Experiment gives unstrained ZnMoO4 (P-1) a volume of 14.27 Å³/atom (diffraction). We ran r2SCAN+D3(BJ)-ATM on monoclinic zinc molybdenum oxide (+1.5% uniaxial strain along [001]) and found that its cell volume per atom is 10.9 Å³ per atom.
When orthorhombic Ti-Co-Pd compound Ti4CoPd (space group #65) is calculated with OFR2, the cell volume per atom is 14.8 Å³ per atom.
We ran HSE06+D3(BJ) on monoclinic TiMo2SnS8 (titanium molybdenum tin sulfide) (space group #10) and found that its cell volume per atom is 18.9 Å³ per atom.
We ran LDA on YAsO3 (space group R3m) and found that its cell volume per atom is 16.5 Å³ per atom.
We ran r2SCAN on Ir2RhAl3 (space group Cmmm) (+2% biaxial strain in the (001) plane) and found that its cell volume per atom is 13.7 Å³ per atom.
When monoclinic Ag-Tl compound Ag2Tl (space group #8) is calculated with r2SCAN, the cell volume per atom is 21.1 Å³ per atom.
Experimentally, Ta (Im-3m) has a volume of 18.06 Å³/atom (diffraction). We ran r2SCAN on cubic Ta (elemental tantalum) (space group #229) and found that its cell volume per atom is 18.0 Å³ per atom.
When LiIrO2 (space group R-3m) is calculated with HSE06, the cell volume per atom is 9.7 Å³ per atom.
When tetragonal Hf-Ti-Cu compound HfTiCu (space group #129) is calculated with PBEsol, the cell volume per atom is 16.4 Å³ per atom.
When tetragonal Ge2W (space group #139) is calculated with r2SCAN+rVV10, the cell volume per atom is 15.0 Å³ per atom.
When tetragonal Cl4Fr2Ge (space group #139) is calculated with r2SCAN, the cell volume per atom is 35.4 Å³ per atom.
When orthorhombic Ac4BrClN2O2 (space group #21) is calculated with r2SCAN, the cell volume per atom is 24.7 Å³ per atom.
Measurements on unstrained WCo3 (P63/mmc) find a volume of 11.69 Å³/atom (diffraction). We ran r2SCAN+rVV10 on D019 WCo3 (space group P63/mmc) (-3% uniaxial strain along [0001]) and found that its cell volume per atom is 11.0 Å³ per atom.
When tetragonal RbNa2CuS2 (rubidium sodium copper sulfide) (space group #139) is calculated with optB88-vdW, the cell volume per atom is 27.4 Å³ per atom.
We ran r2SCAN on Rb2H2S (space group C2/c) and found that its cell volume per atom is 23.6 Å³ per atom.
We ran r2SCAN-L on tetragonal FK3O4 (space group #139) and found that its cell volume per atom is 17.2 Å³ per atom.